Simulation summary

| Crystal | Symmetry | System | Method | Remark | Result | observed |
|---|---|---|---|---|---|---|
| L10 NbIr | - | - | DFT (PBEsol) | - | volume 15.6 Å³ per atom | volume 15.66 Å³/atom (diffraction) |
| Al<sub>4</sub>Te<sub>2</sub>SeS | P3m1 | +1% uniaxial strain along [1-100] | HSE06@PBE | - | calculated smallest direct gap 2.057 eV | - |
| KInP<sub>2</sub>Te<sub>7</sub> | C2 | - | DFT (PBEsol) | - | formation energy -0.05 eV per atom | - |
| Ni<sub>2</sub>AuIn<sub>3</sub> | Cmmm | +2% uniaxial strain along [010], other dimensions held | DFT (PBE) | - | mean distance to the nearest neighbour 2.712 Å; shortest distance from Au to its first shell of neighbours 2.733 Å; longest distance from Au to its first shell of neighbours 2.890 Å | - |
| VMnO4 | Cmmm | - | SevenNet-0 (machine-learned potential) | - | volume 10.7 Å³ per atom | - |
| Mn<sub>2</sub>AsPS<sub>6</sub> | - | free-standing 2D crystal, +6% biaxial strain in its plane | SCAN | doubtful | ionization potential 6.20 eV | - |
| WMo | Cmmm | +1.5% uniaxial strain along [001] | DFT (PBE) | without LO-TO splitting | highest zone-center phonon frequency 233 cm⁻¹ | - |
| InGaPSb | P3m1 | +1.6% biaxial strain in the (0001) plane | PET-OMAD-S (machine-learned potential) | - | volume 27.5 Å³ per atom | - |
| CuAu-I ordered GaInAs<sub>2</sub> | - | -1% biaxial strain in the (001) plane | DFT (r2SCAN) | - | energy relative to the unstrained cell 1.656 meV/atom; mean in-plane stress, positive in tension -0.993 GPa | - |
| Cd<sub>3</sub>MgSe<sub>3</sub>Te | P3m1 | - | PET-OMAD-S (machine-learned potential) | without LO-TO splitting | highest zone-center phonon frequency 299 cm⁻¹ | - |
| GaAlN<sub>2</sub> | P3m1 | +3% uniaxial strain along [0001], other dimensions held | revPBE+D3(BJ) | - | energy relative to the unstrained cell 11.44 meV/atom; uniaxial stress, positive in tension 11.16 GPa | - |
| SiO2 | Fddd | +1% uniaxial strain along [100] | DFT (PBEsol) | - | hole mass (harmonic mean over directions) 2.304 m_e; energy relative to the unstrained cell 0.468 meV/atom; uniaxial stress, positive in tension 1.244 GPa | - |
| TaNbO<sub>5</sub> | P1 | P1 order with 33% unlike pairs | DFT (PBEsol) | doubtful: the cell may not be fully relaxed | density 6.095 g/cm³; mean distance to the nearest neighbour 1.925 Å; lattice constant a 5.443 Å; lattice constant b 6.790 Å; lattice constant c 8.589 Å | - |
| Pt<sub>2</sub>Ni<sub>6</sub>GeSi<sub>7</sub> | Pm | - | DFT (LDA) | - | calculated band gap 0.00 eV | - |
| CdZn<sub>3</sub>Se<sub>2</sub>Te<sub>2</sub> | Pm | at 1.5 GPa | r2SCAN+D4 | - | calculated smallest direct gap 1.234 eV | - |
| rock salt titanium(III) nitride | Fm-3m | - | DFT (PBE) | - | density of states at the Fermi level 0.411 states/eV per atom; mean Fermi velocity 7.290 10⁵ m/s | - |
| GdZn3 | Pmmm | - | LDA (VWN) | not the ground state | net magnetic moment 1.93 μB per atom | - |
| TiTa<sub>2</sub>Nb<sub>3</sub>N<sub>6</sub> | P3m1 | +0.8% biaxial strain in the (0001) plane | rev-vdW-DF2 | - | density of states within about 0.4 eV of the Fermi level 0.311 states/eV per atom | - |
| antimony oxysulfide (Sb<sub>2</sub>OS<sub>2</sub>) | - | free-standing 2D crystal, +4.8% uniaxial strain in its plane, at right angles to a shortest lattice vector, other dimensions held | DFT (r2SCAN) | - | mean distance to the nearest neighbour 2.274 Å; height between the outermost atoms 2.890 Å; shortest distance from S to its first shell of neighbours 2.413 Å; longest distance from S to its first shell of neighbours 2.742 Å | - |
| RbGeBrI2 | Cm | +1.2% uniaxial strain along [001] | PET-OMat-S (machine-learned potential) | without LO-TO splitting | highest zone-center phonon frequency 184 cm⁻¹ | - |
| InAlS<sub>3</sub> | R32 | - | DFT (PBE) | - | hole mass (harmonic mean over directions) 0.690 m_e | - |
| hcp zinc metal | - | at 15 GPa | DFT (PBEsol) | - | density of states within about 0.2 eV of the Fermi level 0.180 states/eV per atom; mean Fermi velocity 12.26 10⁵ m/s; melting point 1150 K | Zn (P63/mmc) at ambient pressure: melting point 419.4 °C (gas-thermometer-calibrated thermocouple) |
| WV7CN5 | Amm2 | in the unit cell of Nb7WCN5 | DFT (PBE) | - | net magnetic moment 0.02 μB per atom | - |
| WZrS4 | - | sheet, -1% uniaxial strain in its plane, at right angles to a shortest lattice vector | GFN1-xTB (tight binding) | - | energy relative to the unstrained cell 0.840 meV/atom; uniaxial stress, positive in tension -0.591 N/m | - |
| cubic perovskite barium zirconium oxide | - | -2.25% biaxial strain in the (001) plane | GLLB-SC | - | calculated band gap 6.12 eV | unstrained BaZrO3 (cubic perovskite, Pm-3m): band gap 5.3 eV |
| Mg<sub>2</sub>HgZnO<sub>4</sub> | P4mm | - | SevenNet-l3i5 (machine-learned potential) | - | shear modulus (Hill average) 33.25 GPa; Young's modulus (Hill average) 90.72 GPa; elastic constant C11 234.7 GPa; elastic constant C12 57.44 GPa; elastic constant C13 81.97 GPa; elastic constant C33 124.3 GPa | - |
| TaTi2Se6 | C2/m | - | DFT (LDA) | - | density of states within about 0.2 eV of the Fermi level 0.471 states/eV per atom | - |
| Zr<sub>2</sub>VWSe<sub>8</sub> | - | free-standing 2D crystal | DFT (PBE) | not the ground state | work function 5.17 eV | - |
| Mg<sub>2</sub>TiGeO<sub>6</sub> | R3 | - | revTPSS | doubtful: it includes the strain energy of another functional's geometry | formation energy -2.58 eV per atom | - |
| In<sub>8</sub>Se<sub>7</sub>S | P3m1 | +2.25% shear strain between [11-20] and [0001] | MACE-MPA-0+D3(BJ) (machine-learned potential) | - | energy relative to the unstrained cell 0.443 meV/atom; shear stress 0.211 GPa | - |
| zinc-blende HgSe | F-43m | - | MACE-MPA-0 (machine-learned potential) | - | volume 31.1 Å³ per atom | volume 28.07 Å³/atom (diffraction) |
| ordered In0.5Ga0.5AlO3 | No. 8 | +1% biaxial strain parallel to (001), zero out-of-plane strain | DFT (LDA) | - | hole mass (harmonic mean over directions) 0.994 m_e; mean in-plane stress, positive in tension 2.896 GPa | - |